Formula & Space group & Case & experiment & Method & Remark & Result \\
\hline
tetragonal Ta$_{2}$SrBaO$_{6}$ & #123 & - & - & PBEsol & - & volume 13 Å³/atom \\
tetragonal LiRbO & #129 & - & - & PET-OMat-S (machine-learned potential) & without LO-TO splitting & highest zone-center phonon frequency 513 cm-1 \\
rhombohedral SnS$_{2}$ (stannic sulfide) & #166 & +4.5% [1$\bar{1}$00] uniaxial strain, lateral dimensions fixed & - & rVV10 & - & energy relative to the unstrained cell 15.55 meV/atom; uniaxial stress, positive in tension 4.433 GPa \\
tetragonal AlTi$_{2}$Si & #123 & - & - & PBEsol & - & volume 15 Å³/atom \\
monoclinic ordered InSb$_{0.75}$P$_{0.25}$ & #8 & - & - & BEEF-vdW & - & shear modulus (Hill average) 19.16 GPa; Young's modulus (Hill average) 49.07 GPa; Poisson's ratio (Hill average) 0.280; Vickers hardness (empirical estimate) 2.893 GPa; longitudinal speed of sound in a polycrystal 3.497 km/s; transverse speed of sound in a polycrystal 1.932 km/s \\
rhombohedral BaSnO$_{3}$ (barium metastannate) & #167 & - & - & MACE-MPA-0 (machine-learned potential) & - & formation energy -2.3 eV/atom \\
tetragonal zirconium oxide sulfide & #129 & - & ZrOS (P213): volume = 15.40 Å³/atom (diffraction) & PET-MAD-S 1.6 (machine-learned potential) & - & volume 14 Å³/atom \\
monoclinic SnCd$_{2}$Rb$_{2}$Te$_{4}$ & #12 & - & - & PBEsol & - & lowest optical phonon at the zone centre (negative if imaginary) 34.84 cm⁻¹; mean electronic relative permittivity 8.314; long-wavelength refractive index (mean over directions) 2.884 \\
SiGe & Imm2 & at 1.5 GPa & - & Tersoff (force field) & - & volume 22 Å³/atom \\
monoclinic Ag$_{4}$SiGeSe$_{2}$S$_{4}$ & #8 & - & - & AM05 & - & calculated band gap 0.0 eV \\
half-Heusler SnPdHf & #216 & - & - & HSE06 & - & lowest optical phonon at the zone centre (negative if imaginary) 153.2 cm⁻¹ \\
Cd4ZnS4Se & R3m & +1.2% biaxial strain in the (0001) plane & - & rev-vdW-DF2 & - & energy relative to the unstrained cell 2.049 meV/atom; mean in-plane stress, positive in tension 1.092 GPa \\
CuAg2Al3O6 & C2/m & - & - & r2SCAN & - & transverse speed of sound in a polycrystal 3.485 km/s; elastic Debye temperature 528.8 K \\
LaAuSn & P63mc & +2% biaxial strain in the (0001) plane, other dimensions held & - & r2SCAN & - & mean distance to the nearest neighbour 2.989 Å; shortest distance from Sn to its first shell of neighbours 2.878 Å; longest distance from Sn to its first shell of neighbours 2.878 Å \\
rhombohedral ordered Cd$_{0.8}$Mg$_{0.2}$Te & #166 & - & - & r2SCAN & - & density 6.636 g/cm³; mean distance to the nearest neighbour 3.023 Å; lattice constant a 4.280 Å; lattice constant c 52.62 Å; mean distance from the Cd site to its 6 nearest neighbours 3.040 Å \\
Cd2Br3Cl3 & C2 & at 1 GPa & - & PBEsol & - & volume 28 Å³/atom \\